Simulation summary

ZrBaSb₆ [C2/m], biaxially strained by +1.2% in the (001) plane by RPBE → calculated band gap 0.00 eV
Fe2Ni2N [P4/mmm], -2.4% biaxial strain in the (001) plane by DFT-PBEsol → calculated band gap 0.00 eV
ordered Cd₀.₂₅Zn₀.₇₅Se [Amm2] by HSE06@PBE → calculated band gap 1.76 eV [observed: Cd0.25Zn0.75Se (alloy, F-43m): band gap 2.46 eV (film, 15 K, photoluminescence)]
Nb₂CAs MAX phase [P6₃/mmc] by WC → calculated band gap 0.00 eV [observed: band gap 0 eV (MAX phase, a metal, no gap)]
HfTiV2O8 [C222], -1% biaxial strain in the (010) plane by DFT-PBE → calculated band gap 0.00 eV
beta-Si₃N₄ [P6₃/m], under an applied pressure of 3 GPa by GFN1-xTB (tight binding) → calculated band gap 4.95 eV [observed: Si3N4 (amorphous) at ambient pressure: band gap 5.0 eV (stoichiometric)]
TiSiO₄ [P2], biaxially strained by +2.4% in the (001) plane by r2SCANh → calculated band gap 5.03 eV
Cu₂SrO₂ [I4₁/amd] by DFT-PBEsol → calculated band gap 1.69 eV [observed: optical gap 3.3 eV (tetragonal, direct, approximate)]
Na₄TeO₅ [P1̄], under an applied pressure of 8 GPa by HSE06@PBE → calculated band gap 4.06 eV
Mg7PbSe6Te2 [Amm2] by DFT (LDA) → calculated band gap 1.85 eV
CaH₂GeO₄ [I4̄2d], under an applied pressure of 9 GPa by HSE06@PBE → calculated band gap 6.56 eV
PbGeO₂ [P4/nmm] by HSE06@PBE → calculated band gap 1.96 eV